First-principles data

crystal	symmetry	functional	volume [Å³ per atom]	expt.
palladseite (Pd17Se15)	-	r2SCAN	19	volume = 18.64 Å³/atom (diffraction)
LaInO	P4/nmm	r2SCAN+rVV10	24	-